{"compound": "tetragonal SrTiO3", "space_group": "I4/mcm", "system": "Co substituting for Ti, 1 in 8", "expt.": "SrTiO3 (perovskite, I4/mcm): band gap 3.25 eV (single crystal, 8 K, time-gated photoluminescence)", "method": "DD-PBE0", "remark": "doubtful: the run may have ended in a false, metastable or unconverged electronic or spin state", "calculated widest gap near the Fermi level [eV]": 1.331, "calculated gap between filled and empty levels [eV]": 1.331, "net spin moment of the cell [μB]": 1, "largest spin moment on one atom [μB]": 0.987}
{"compound": "NaCrSe2", "space_group": "R3m", "method": "TASK", "calculated widest gap near the Fermi level [eV]": 0.850, "calculated gap between filled and empty levels [eV]": 0.850}
{"compound": "H₄CdCN₂OCl₂", "space_group": "P-1", "system": "selenium substitutional on chlorine (Se_Cl) (2-fold site), sublattice concentration 1/8", "method": "DD-RSH-CAM", "remark": "doubtful", "calculated widest gap near the Fermi level [eV]": 3.359}
{"compound": "Cu₁₀In₅B₅Se₁₉Br", "space_group": "P1", "method": "DFT (PBEsol)", "remark": "doubtful: the moment doesn't fit the electron count, so bands are partly filled on this k-mesh", "calculated widest gap near the Fermi level [eV]": 0.495, "calculated gap between filled and empty levels [eV]": 0.000}
{"compound": "HfZrSn2S8", "space_group": "C2/m", "method": "r2SCAN+SOC", "calculated widest gap near the Fermi level [eV]": 0.692, "calculated gap between filled and empty levels [eV]": 0.692}
{"compound": "InS", "system": "tin substitutional on indium (Sn_In) in a sheet, sublattice concentration 1/18", "method": "TM", "calculated widest gap near the Fermi level [eV]": 1.522, "calculated gap between filled and empty levels [eV]": 0.000}
{"compound": "tetragonal perovskite BaTiO₃", "expt.": "band gap 3.2 eV (undoped)", "method": "hybrid DFT (HSE06)", "calculated widest gap near the Fermi level [eV]": 3.366, "calculated gap between filled and empty levels [eV]": 3.366}
{"compound": "wurtz-kesterite Cu₂ZnSiS₄", "system": "tellurium substitutional on sulfur (Te_S) (site 2 of 4), sublattice concentration 1/16", "expt.": "undoped Cu2ZnSiS4 (α, orthorhombic): band gap 3.04 eV", "method": "vdW-DF2", "calculated widest gap near the Fermi level [eV]": 1.494, "calculated gap between filled and empty levels [eV]": 1.494}
{"compound": "Zn-kapellasite (H₆Cu₃ZnO₆Cl₂)", "system": "chromium substitutional on copper (Cr_Cu), sublattice concentration 1/6", "method": "DFT (PBEsol)", "remark": "doubtful: the result may have an error that comes from the set-up or the analysis", "calculated widest gap near the Fermi level [eV]": 0.615}
{"compound": "HgMnF₆", "space_group": "R-3", "method": "DD-r2SCANH", "calculated widest gap near the Fermi level [eV]": 5.718, "calculated gap between filled and empty levels [eV]": 5.718, "largest spin moment on one atom [μB]": 2.717}
{"compound": "alpha-AgAlO₂", "expt.": "band gap 3.2 eV (3-layer polytype, powder, diffuse reflectance)", "method": "hybrid DFT (HSE06)", "calculated widest gap near the Fermi level [eV]": 2.878, "calculated gap between filled and empty levels [eV]": 2.878}
{"compound": "SrZnO2", "space_group": "R-3m", "expt.": "SrZnO2 (Pnma): band gap 3.95 eV (nanostructure, optical absorption edge)", "method": "DSH", "calculated widest gap near the Fermi level [eV]": 5.280, "calculated gap between filled and empty levels [eV]": 5.280}
{"compound": "NaNbO₃", "space_group": "R3c", "expt.": "NaNbO3 (Pbcm): band gap 3.78 eV (295 K, spectroscopic ellipsometry)", "method": "hybrid DFT (HSE06)", "calculated widest gap near the Fermi level [eV]": 4.127, "calculated gap between filled and empty levels [eV]": 4.127}
{"compound": "stannite Cu2HgGeS4", "space_group": "I-42m", "expt.": "Cu2HgGeS4 (high-temperature orthorhombic, Pmn21): band gap 1.6 eV", "method": "revPBE0", "calculated widest gap near the Fermi level [eV]": 1.789, "calculated gap between filled and empty levels [eV]": 1.789}
{"compound": "Pb₅ZnS₅Te", "space_group": "Cm", "system": "chlorine substitutional on sulfur (Cl_S) (site 1 of 5), sublattice concentration 1/10", "method": "hybrid DFT (HSE06)", "calculated widest gap near the Fermi level [eV]": 1.155, "calculated gap between filled and empty levels [eV]": 0.000}
{"compound": "1T-PtS2", "space_group": "P-3m1", "expt.": "band gap 0.95 eV (layer-type structure)", "method": "HSE06+D3(BJ)", "calculated widest gap near the Fermi level [eV]": 1.313, "calculated gap between filled and empty levels [eV]": 1.313}